Calculated properties

crystal; symmetry; system; theory; result; experimental value
Ta2Si5C7; R3m; -; PBEsol; cell volume per atom 11.4 Å³/atom; -
TaTe2; P-6m2; -; r2SCAN+D3(BJ); density of states within about 0.4 eV of the Fermi energy 0.685 states/eV per atom; -
Ce2IrGe; P21/m; -; PBEsol; "ρ_calc 10.03 g/cc; mean nearest-neighbour distance 2.784 angstrom; lattice constant a 5.817 angstrom; lattice parameter b 4.058 angstrom; c-axis lattice parameter 8.106 angstrom; angle between the a and c axes of the conventional cell 109.3 °"; -
CuOF; C2/m; in the AgOF lattice; BEEF-vdW; net magnetization 0.33 μB/atom; -
LuYMg6; P4/mmm; -; PET-OMAD-S (machine-learned potential); "Hill-averaged shear modulus G_H 16.97 GPa; polycrystalline Young's modulus (Hill) 44.73 GPa; C11 56.68 GPa; C12 29.25 GPa; C13 39.14 GPa; C33 41.55 GPa"; -
CoSi; P213; on the lattice of VSi; rMS-RPBEl; calculated band gap 0.00 eV; -
La4GeAsSe2; Imma; Imma order with 46% unlike pairs; r2SCAN; "density of states within about 0.4 eV of the Fermi energy 0.307 states/eV per atom; configurational energy (P2/m ordering taken as zero) -0.032 meV per atom"; -
ZrWO4; I41/amd; -; SevenNet-0 (machine-learned potential); lowest zone-centre optic mode frequency (negative when imaginary) 46.54 cm-1; -
PbGe4O9; C2; +1.2% [100] uniaxial strain; r2SCAN; "lattice constant a 7.455 angstrom; lattice parameter b 11.46 angstrom; c-axis lattice parameter 4.659 angstrom; ρ_calc 5.920 g/cc; mean nearest-neighbour distance 1.811 angstrom; shortest Ge nearest-neighbour distance 1.738 angstrom"; "PbGe4O9 (C2): a = 7.328, b = 11.447 Å (diffraction structure determination, on the paper's own axes); unstrained PbGe4O9 (otjisumeite): density = 5.77 g/cm³ (single crystal, calculated from X-ray cell)"
Ag7Cu; Fmmm; -; EAM (force field); cell volume per atom 16.6 Å³/atom; -
Na4WO5; I4; -; PBEsol; B_0 45 GPa; -
K2NaNF6; Fm-3m; -; PBEsol; "Hill-averaged shear modulus G_H 30.38 GPa; polycrystalline Young's modulus (Hill) 77.13 GPa; C44 24.12 GPa; isotropic aggregate V_S 3.191 km s⁻¹; elastic Debye temperature θ_D 452.5 K"; -
Ca3SO6; R-3; -; PBEsol; static dielectric constant κ 15.6; -
C8H16N2O8S2; P-1; at 4 GPa; rVV10; calculated lowest direct band-gap energy E_dir 2.858 eV; -
Ga2Al3O8; C2/m; -1% [100] uniaxial strain; PBEsol; "density of states within about 0.4 eV of the Fermi energy 0.379 states/eV per atom; strain energy per atom 0.619 meV per atom; applied uniaxial stress (σ > 0 for tension) -1.885 GPa"; -
C2N2O6S2; C2/c; P = 6 GPa; rVV10; lowest zone-centre optic mode frequency (negative when imaginary) 80.53 cm-1; -